| compound | symmetry | case | method | remark | result | experimental value |
|---|---|---|---|---|---|---|
| Cl1 O4 Rb1 | F4̄3m, cubic | - | PBE | - | density 2.585 g/cm³; mean distance to the nearest neighbour 1.769 Å; lattice constant a 7.803 Å; mean distance from the Rb site to its 12 nearest neighbours 3.281 Å | a = 7.7 Å (cubic KClO4 type, form stable above 279 C); Cl1 O4 Rb1 (Pnma): density = 3.01 g/cm³ |
| Y6GaAlN8 | C2/m | - | PBEsol | - | lowest optical phonon at the zone centre (negative if imaginary) 59.84 cm⁻¹ | - |
| B2 RuAl | Pm-3m | at 12 GPa | r²SCAN | - | lattice constant a 2.934 Å; density 8.416 g/cm³; mean distance to the nearest neighbour 2.541 Å; shortest distance from Ru to its first shell of neighbours 2.541 Å; longest distance from Ru to its first shell of neighbours 2.541 Å; change in volume -4.727 % | RuAl (Pm-3m) at ambient pressure: a = 2.992 Å (quoted from Fleischer et al.); RuAl (CsCl type (B2), Pm-3m) at ambient pressure: density = 7.87 g/cm³ (theoretical density) |
| Ga8 S1 Se5 Te2 | P3m1, trigonal | - | HSE06@PBE | - | calculated smallest direct gap 0.976 eV | - |
| smithsonite (ZnCO₃) | - | +1.6% biaxial strain in the (0001) plane | PBEsol | - | lowest optical phonon at the zone centre (negative if imaginary) 140.6 cm⁻¹; mean electronic relative permittivity 3.525; long-wavelength refractive index (mean over directions) 1.877; birefringence (extraordinary less ordinary index) -0.269 | unstrained ZnCO3 (R-3c): refractive index = 1.7; unstrained ZnCO3 (smithsonite, R-3c): size of the birefringence = 0.225 (at 589 nm, uniaxial negative) |
| 6H-ZnS | P63mc | - | PBEsol | - | volume 19.2 Å³/atom | ZnS (8-layer polytype, P63mc): volume = 19.71 Å³/atom (diffraction) |
| Au1 Br6 In1 Rb2 | Fm3̄m, cubic | - | PBE | - | lattice constant a 11.10 Å; density 4.671 g/cm³; mean distance to the nearest neighbour 3.003 Å | - |
| Cd1 O2 Zn1 | P3m1, trigonal | - | HSE06 | - | calculated smallest direct gap 1.237 eV | - |
| wurtzite CdO | - | - | LDA | - | bulk modulus 110 GPa | CdO (halite, Fm-3m): bulk modulus = 148 GPa (static compression) |
| Hf2WSiO8 | I-4m2 | - | PBEsol | - | density 8.236 g/cm³; mean distance to the nearest neighbour 1.817 Å; lattice constant a 6.648 Å; lattice constant c 6.358 Å; mean distance from the W site to its 4 nearest neighbours 1.859 Å | - |
| 4H-Ge | - | +0.75% biaxial strain in the (10-10) plane | PBEsol | - | lattice constant c 13.26 Å; density 5.187 g/cm³; mean distance to the nearest neighbour 2.464 Å; shortest distance from Ge to its first shell of neighbours 2.464 Å; longest distance from Ge to its first shell of neighbours 2.492 Å; strain normal to the (10-10) plane -0.384 % | unstrained Ge (4-layer polytype, P63/mmc): a = 3.99, c = 13.107 Å (powder X-ray diffraction refinement); unstrained Ge (fcc, Fd-3m): density = 5.32 g/cm³ (293 K) |
| Ir4GeSi | P-6m2 | - | PET-OMat-S (machine-learned potential) | without LO-TO splitting | highest zone-center phonon frequency 309 cm-1 | - |